## Ta4Mo3 (I4/mmm, no. 139)
MACE-MPA-0 (machine-learned potential) results
frequency of the lowest Γ-point optical mode (negative values denote imaginary frequencies): 56.39 cm⁻¹

## PtCoSi (F-43m), on the lattice of PtPdSi
DFT-PBEsol results
total magnetic moment per atom: 0.00 μB/atom

## BaAsPN4 (Cc)
DFT-PBEsol results
E_f: -0.49 eV atom⁻¹

## RhPb2 (Fm-3m)
DFT-r2SCAN results
mean atomic volume: 24.1 A^3/atom
lab value: RhPb2 (I4/mcm): volume = 21.64 Å³/atom (diffraction)

## Zr4GeC2As (P-6m2, no. 187)
HSE03 results
average DOS within approximately ±0.2 eV of the Fermi level: 0.309 states/eV per atom

## NaLi3Sr2Te4 (Cm, no. 8)
DFT-r2SCAN results
remark: doubtful
conduction-band effective mass: 0.58 m_e

## KLiTa2O6 (Fm-3m)
optPBE-vdW results
K_0: 193 GPa

## SrCa2PbTe2Se2 (P2/m, no. 10)
DFT-r2SCAN results
E_f: -1.70 eV atom⁻¹